Simulation summary

Compound, Space group, Functional, Bulk modulus [GPa], observed
Be1 Te1, #216, MACE-MPA-0 (machine-learned potential), 66, "bulk modulus 66.8 GPa (zinc blende (B3), powder, 300 K)"
Mg2CdHgSeTe3, Pm, DFT (r2SCAN), 41, -
Ag1 Al1 La1 Y1, #216, DFT (PBEsol), 61, -
Cu5 Sc1, #216, DFT (PBEsol), 140, -
Ag1 C3 Ti4, #194, HSEsol, 186, -
Fe1 Ni2 Pt2 Si2, #12, DFT (r2SCAN), 204, -
Co3 Cu1 Pt4, #123, MACE-MPA-0 (machine-learned potential), 221, -
Al8 Nb1 Ni1 Ta2, #69, SevenNet-0 (machine-learned potential), 136, -
MgZn2HgTe4, I-4, MACE-MPA-0+D3(BJ) (machine-learned potential), 46, -
Hf4GeC2P, P-6m2, PET-OMat-S (machine-learned potential), 164, -
Co3Pt5, P4/mmm, MACE-MPA-0 (machine-learned potential), 248, -
Co7 Pd3, #187, EAM (force field), 175, -
Co1 H6 Rb3, #225, MACE-MPA-0 (machine-learned potential), 25, -
Hf4 S4 Se6 Zr1, #8, rVV10, 37, -
Ag1 Al1 Se2 Si1 Te2, #5, MACE-MPA-0 (machine-learned potential), 32, -
Al3 Co1 Ni1 Rh1, #99, DFT (PBEsol), 190, -
Ir1 O12 Sc6, #148, hybrid DFT (HSE06), 178, -
MgMn2Rh3, P4/mmm, MACE-MPA-0 (machine-learned potential), 154, -
Al1 Ca2 Ge1 P1, #11, DFT (PBEsol), 53, -
Ba2 Li2 S5 Zr1, #12, PET-OMat-S (machine-learned potential), 41, -
As1 Cl1 Se1, #156, rev-vdW-DF2, 31, -
K2HgCl4, C2/m, DFT (PBEsol), 19, -
Ge4 S3 Sn1 Te2, #160, PET-OMAD-S (machine-learned potential), 43, -
LaLuO3, C2/m, DFT (PBEsol), 132, -
Ir1 K1 S2, #164, DFT (PBEsol), 78, -
NaAsS2, C2/c, DFT (PBEsol), 27, -
As1 Rh2 Sb1 Zr2, #115, DFT (PBEsol), 157, -
In1 S3 Y4, #139, PET-MAD-S 1.6 (machine-learned potential), 66, -
NaLiCaBr4, Cm, PET-OMat-S (machine-learned potential), 11, -
Au2 Sc2 Zn3, #12, DFT (PBEsol), 110, -
Ta2AgAl3, P63/mmc, SevenNet-0 (machine-learned potential), 138, -
Cr1 Cs1 H6 Mg1 Rb1, #156, DFT (PBEsol), 20, -